Calculated properties

Formula & Symmetry & Case & Method & Remark & Result & experiment \\
\hline
GePb3 & Pmmn & - & DFT-HSE06 & doubtful: it includes the strain energy of another functional's geometry & enthalpy of formation 0.3 eV atom⁻¹ & - \\
Na2HCl & P4/mmm & - & DFT-PBEsol & - & calculated E_g^dir 3.758 eV & - \\
AgInAl5 & P4/mmm & on the lattice of AgInGa5 & DFT-HSE06 & - & calculated band gap 0.0 eV & - \\
Zn4SnSiO8 & P3m1 & - & SevenNet-l3i5+D3(BJ) (machine-learned potential) & - & enthalpy of formation -1.6 eV atom⁻¹ & - \\
Sn2BiSbTe5 & Cmc2_1 & - & r²SCAN0 & - & calculated E_g^dir 1.242 eV & - \\
Al4BP5 & I-4m2 & - & DFT-PBEsol & - & lowest zone-center optical phonon frequency (negative if imaginary) 95.77 cm-1 & - \\
hafnium orthosilicate & F-43m & ε_[110] = -1.2%, uniaxial & MACE-MPA-0 (machine-learned potential) & - & volume 23 A^3/atom & unstrained HfSiO4 (I41/amd): volume 10.73 Å³/atom (diffraction) \\
CoPd5Si3 & I-4m2 & - & rev-vdW-DF2 & doubtful: it includes the strain energy of another functional's geometry & enthalpy of formation -0.5 eV atom⁻¹ & - \\